Simulation summary

Q: What does CCSD(T) embedded in RPA+ give for Fe diffusing interstitially in silicon carbide (3C, neutral charge state, unpaired electrons: 2) (remark: It changes RPA+ by unusually much, and no larger region or basis confirmed that; this method missed its lab check)?
A: The migration barrier (in all three dimensions) is 3.13 eV.

Task: estimate the HSE06 result for Tl6TeO6(10-11) in R-3 (terminated by Tl over TlO, from the bulk band edges).
Answer: ionization energy 5.12 eV

Q: What does r2SCAN give for the (11-24) surface of Ba3(BO3)P in P63/mmc (ending in O over Ba) (remark: The ionisation energy lies outside the usual range, so it may be wrong)?
A: The empty surface states below conduction bottom is 0.81 eV and the tensile surface stress averaged over directions is 0.0 N/m.

Q: What does r2SCAN give for vacancy-assisted diffusion of substitutional Sc on Cd sites in cadmium telluride in F-43m (zinc-blende, 1- charge state)?
A: The migration barrier (in all three dimensions) is 1.01 eV and the top of the highest hop in which the guest moves is 0.78 eV.

Q: What does r²SCAN with HSE06 band edges give for Cr on Zn's site in Cu2ZnGeSe2S2 in Pmn21 (remark: further charges may be stable)?
A: The zero phonon line (electron capture at charge +1) is 0.85 eV, the relaxation energy (electron capture at charge +1) is 0.11 eV, the emission peak if radiative (electron capture at charge +1) is 0.75 eV and the emission width at 300 K (electron capture at charge +1) is 0.18 eV.

Task: estimate the r²SCAN with HSE06 band edges result for Si on N's site in Ba(N3)2 in P21/m (site 2e at 0.35 0.25 0.89) (remark: further charges may be stable).
Answer: unpaired electrons (charge +3) 0.00, unpaired electrons (charge +2) 1, unpaired electrons (charge 0) 1 and unpaired electrons (charge -1) 0.00

Task: estimate the HSE06 result for a random solid solution of CuGa0.75Al0.25Te2 in I-42d.
Answer: computed band gap 1.52 eV
Experimentally, CuAl0.25Ga0.75Te2 (alloy, I-42d) has a band gap of 1.34 eV (nanostructure).

Q: What does r²SCAN+rVV10 with HSE06 band edges give for a Se atom occupying a Cl lattice site in C14H14Cl2N4Zn in P21 (site 2a at 0.39 0.02 0.13)?
A: The zero phonon line (hole capture at charge -1) is 2.81 eV, the relaxation energy (hole capture at charge -1) is 0.40 eV, the mean phonon energy (hole capture at charge -1) is 73 meV, the classical barrier to nonradiative capture (hole capture at charge -1) is 3.64 eV, the emission peak if radiative (hole capture at charge -1) is 2.41 eV and the emission width at 300 K (hole capture at charge -1) is 0.43 eV.